At the LAK level, VTaO4 (P-421m) (remark: doubtful: it includes the strain energy of another functional's geometry) shows an energy of formation of -3.1 eV/atom.
According to PBE, ZnCdSeTe (P3m1) (uniaxial [1-100] strain of -1.5%) has a lowest optical phonon at the zone centre (negative if imaginary) of 37.61 cm⁻¹.
Measurements on FeBr2 (P-3m1) find a saturation moment per atom of 1.416 μB (in a saturating field, 4.2 K, magnetization above the metamagnetic transition at 3.15 T). At the r²SCAN+rVV10 level, CdI2-type FeBr2 shows a net moment of 1.3 μB/atom.
At the PET-OMAD-S (machine-learned potential) level, InGaBSb3 (P3m1) shows a volume of 27 Å³/atom.